## Bi2SSeTe, sheet, in-plane strain: -1.5%, biaxial
HSE03 results
theoretical band gap: 1.76 eV

## rock-salt CoO (space group Fm-3m, #225)
GGA-PBEsol results
remark: not the ground state
volume: 9.0 Å³/atom
measured: volume = 9.71 Å³/atom (diffraction)

## TiPt2S2Se4, sheet, -1% uniaxial strain along a shortest lattice vector
GGA-PBEsol results
remark: doubtful
electron affinity: 4.92 eV

## Pb2Ge3Si7 (space group Cm, #8)
r²SCAN results
mean distance from the Pb site to its 4 nearest neighbours: 2.777 Å

## PbSi2CGe2 (space group P3m1), +1.6% biaxial strain in the (0001) plane, other dimensions held
rVV10 results
density of states within about 0.2 eV of the Fermi level: 0.250 states/eV per atom
energy relative to the unstrained cell: 4.838 meV/atom
mean in-plane stress, positive in tension: 2.534 GPa

## Ge5SiN8 (space group F-43m, #216), -1% (001) biaxial strain
GGA-PBE results
remark: doubtful
hole mass (harmonic mean over directions): 0.701 m_e

## ZrHfS4 (space group P-4m2)
PW91 results
theoretical band gap: 0.78 eV

## C15 Al2Y, at the lattice parameters of LuAl2
PET-OMAD-S (machine-learned potential) results
remark: without LO-TO splitting
highest zone-center phonon frequency: 420 cm-1

## Al3In (space group I4/mmm), +2% biaxial strain in the (001) plane
GGA-PBEsol results
remark: doubtful: the k-mesh, or the interpolation on it, may be too coarse
volume: 18.9 Å³/atom

## PtSnS2Se2 (space group C2/m, #12)
GGA-PBE results
density of states within about 0.2 eV of the Fermi level: 0.054 states/eV per atom

## Mn2KF7 (space group Cmmm, #65)
PBE+U results
net magnetic moment: 0.00 μB/atom

## TiGa2SrO6 (space group R32, #155)
LAK results
remark: doubtful
hole mass (harmonic mean over directions): 2.075 m_e

## PbHf (space group Pm-3m, #221)
GGA-PBEsol results
density of states within about 0.2 eV of the Fermi level: 1.233 states/eV per atom
mean Fermi velocity: 3.376 10⁵ m/s

## Ba2ZrSnO6 (space group P4/mmm)
GGA-PBE results
density: 6.452 g/cm³
mean distance to the nearest neighbour: 2.270 Å
lattice constant a: 4.224 Å
lattice constant c: 8.377 Å
mean distance from the Sn site to its 5 nearest neighbours: 2.098 Å

## B2 PdTi
GGA-PBEsol results
density of states within about 0.2 eV of the Fermi level: 1.536 states/eV per atom
mean Fermi velocity: 3.614 10⁵ m/s

## SnO (space group Cmce, #64)
SevenNet-l3i5 (machine-learned potential) results
remark: doubtful: it includes the strain energy of another functional's geometry
formation energy: -1.15 eV/atom
measured: SnO (P4/nmm): formation enthalpy = -285 kJ/mol, or -1.477 eV/atom (298 K)